formula & space group & system & functional & remark & result & measured \\
\hline
SnMoNi6 & Pmm2 & 1 + 1 superlattice & DFT-LDA & - & volume per atom 12 Å^3/atom & - \\
Mo2PtAg & Pmm2 & - & DFT (PBE) & - & a 2.745 angstrom; unit-cell parameter b 4.559 angstrom; lattice constant c 5.055 angstrom; theoretical density 12.99 g/cm3; avg. NN distance rNN 2.745 angstrom; mean separation ⟨d⟩ between platinum and its 12 closest neighbors 2.820 angstrom & - \\
TiCrN2 & P4/mmm & - & TPSS & doubtful: it includes the strain energy of another functional's geometry & formation energy per atom -1.2 eV atom⁻¹ & - \\
CoCuP4 & P-1 & - & DFT (PBE) & - & volume per atom 15 Å^3/atom & - \\
In4AlGaN6 & Pc & 2 + 2 superlattice & PBE+D3 & doubtful: the gap is so narrow that the bands may be inverted & hole effective mass mh* harmonically averaged over directions 0.103 m_e & - \\
ordered CdPbS0.5Se0.5Te & P1 & 2:2 superlattice & MACE-MPA-0 (machine-learned potential) & - & formation energy per atom -0.4 eV atom⁻¹ & - \\
Ta2HfNbV2C4 & Pm & 1:1 superlattice & AM05 & - & N(E) within ~0.4 eV of EF 0.338 states/eV per atom & - \\
Nb6IrAu & Pm-3 & 1:1 superlattice & DFT-LDA & - & N(E) within ~0.4 eV of EF 0.873 states/eV per atom & - \\
ordered Ta0.5Nb0.5As0.5P0.5 & Pmm2 & 1:1 superlattice & MACE-MPA-0 (machine-learned potential) & - & bulk elastic modulus 203 GPa & - \\
gallium selenide & - & two-dimensional structure, 2L, θ = 180°, Se atop Se & PBE+D3(BJ) & - & a 3.767 angstrom; avg. NN distance rNN 2.460 angstrom; thickness between the outermost atoms 13.40 angstrom; distance between the centres of the two layers 8.591 angstrom & - \\
TiZrGe & Cmcm & - & DFT (PBEsol) & - & N(E) within ~0.4 eV of EF 1.147 states/eV per atom & - \\
FeCoPdNi & Pmmm & - & DFT-LDA & - & N(E) within ~0.4 eV of EF 0.889 states/eV per atom; electron spin polarization in an energy window around EF -50.27 %; max. atomic spin moment ms 2.744 μ_B & - \\
TcNi & P4/mmm & 3:3 superlattice & DFT (PBE) & - & ρ × λ parallel to the c axis 14.65 10⁻¹⁶ Ω m² & - \\
TiCrCo2Sb2 & R3m & - & DFT (PBE) & doubtful & formation energy per atom -0.2 eV atom⁻¹ & - \\
rhodium silicide & Pnma & - & r2SCAN meta-GGA & - & volume per atom 14 Å^3/atom & RhSi (P21/c): volume 13.04 Å³/atom (diffraction) \\
ordered In0.5Al0.25Ga0.25N & P2221 & 2:2 superlattice & DFT (PBE) & - & volume per atom 13 Å^3/atom & - \\
W4SeTe7 & Pm & - & rev-vdW-DF2 & - & mean separation ⟨d⟩ between tungsten and its 6 closest neighbors 2.714 angstrom & - \\
heazlewoodite-type trinickel diselenide & - & - & DFT-LDA & - & volume per atom 14 Å^3/atom & volume 15.21 Å³/atom (diffraction) \\
Ru4Ir2CoNi & P4/mmm & 1 + 1 superlattice & DFT-LDA & doubtful: it includes the strain energy of another functional's geometry & formation energy per atom 0.1 eV atom⁻¹ & - \\
ordered ThSi0.5Ge0.5Te & P4/nmm & 2:2 superlattice & SevenNet-0 (machine-learned potential) & - & volume per atom 27 Å^3/atom & - \\
PbHgSTe & P3m1 & - & PBE+D3 & doubtful: it includes the strain energy of another functional's geometry & formation energy per atom -0.2 eV atom⁻¹ & - \\
ordered In0.5Ga0.25Al0.25P & Pmm2 & - & GFN1-xTB (tight binding) & - & volume per atom 24 Å^3/atom & - \\
In2AlBN4 & P3m1 & 1:1 superlattice & DFT (PBE) & - & volume per atom 12 Å^3/atom & - \\
LaYCF & R-3m & 4:4 superlattice & DFT (PBEsol) & - & volume per atom 17 Å^3/atom & - \\